- trigonal MgCd<sub>3</sub>Zn<sub>2</sub>S<sub>6</sub> (P3m1): PBEsol total (electronic + ionic) dielectric constant 9.0
- cubic CaSiO<sub>3</sub> perovskite (Pm-3m), uniaxial [001] strain of -1%: LDA total (electronic + ionic) dielectric constant 20.2; vs experiment: unstrained CaSiO3 (wollastonite, P-1): static permittivity = 6
- trigonal FrK<sub>2</sub>H<sub>3</sub> (P-3m1): PBEsol total (electronic + ionic) dielectric constant 9.8
- rhombohedral Li<sub>4</sub>HgN<sub>2</sub> (R-3m): PBEsol total (electronic + ionic) dielectric constant 10.9
- BaTiP2S8 (P-3), +1.5% biaxial strain in the (0001) plane: r2SCAN (remark: doubtful) total (electronic + ionic) dielectric constant 26.7
- orthorhombic Bi<sub>4</sub>TeSO<sub>12</sub> (C222): PBEsol total (electronic + ionic) dielectric constant 42.6
- alpha-quartz GeO2 (P3121), -1.5% biaxial strain in the (0001) plane: SG4 total (electronic + ionic) dielectric constant 6.4; vs experiment: unstrained GeO2 (P42/mnm): static permittivity = 14.5 (single crystal, in the basal plane, infrared reflectance)
- rhombohedral SnHfO<sub>3</sub> (R3m), initial symmetry R3m: LDA total (electronic + ionic) dielectric constant 24.3
- SrAl2O4 (Pnma), on the lattice of CaAl2O4: PBEsol total (electronic + ionic) dielectric constant 10.3
- RbMgCl3 (Pm-3m), -0.5% biaxial strain in the (110) plane: r2SCAN total (electronic + ionic) dielectric constant 8.3
- AlVO4 (P2/c): PBEsol total (electronic + ionic) dielectric constant 32.9
- monoclinic NaRbBi<sub>2</sub>Se<sub>4</sub> (C2), at the lattice parameters of NaRbBi<sub>2</sub>S<sub>4</sub>: r2SCAN (remark: doubtful) total (electronic + ionic) dielectric constant 20.7
- monoclinic Mg<sub>2</sub>Ge<sub>2</sub>As<sub>3</sub>P (C2): PBEsol (remark: doubtful) total (electronic + ionic) dielectric constant 13.8
- tetragonal NaAg<sub>3</sub>Cl<sub>3</sub>Br (P4/mmm): r2SCAN total (electronic + ionic) dielectric constant 11.2
- monoclinic Sr<sub>4</sub>S<sub>2</sub>BrCl<sub>3</sub> (Cm): r2SCAN total (electronic + ionic) dielectric constant 6.7
- Föppl-structure LiO, (11-20) in-plane biaxial strain of +2%: r2SCAN total (electronic + ionic) dielectric constant 9.6
- orthorhombic SrCaMgAsBi (Cmc2<sub>1</sub>): PBEsol (remark: doubtful) total (electronic + ionic) dielectric constant 17.8
- orthorhombic SrO<sub>3</sub> (Aea2): PBEsol total (electronic + ionic) dielectric constant 10.0
- tetragonal CaPb<sub>4</sub>Se<sub>5</sub> (I4/m): PBEsol (remark: doubtful) total (electronic + ionic) dielectric constant 68.8
- cubic BaCaAuP (F-43m): PBEsol (remark: doubtful) total (electronic + ionic) dielectric constant 47.7
- orthorhombic Cs<sub>3</sub>RbSb<sub>2</sub>F<sub>10</sub> (Amm2): r2SCAN total (electronic + ionic) dielectric constant 7.2
- orthorhombic BaYCuSe<sub>3</sub> (Cmcm), (001) in-plane biaxial strain of -2%: PBEsol (remark: doubtful) total (electronic + ionic) dielectric constant 15.7
- trigonal WAlInO6 (No. 163), +2% biaxial strain in the (0001) plane: PBEsol total (electronic + ionic) dielectric constant 25.6
- Sr2ZnCdO2Te2 (Cm): PBEsol total (electronic + ionic) dielectric constant 12.6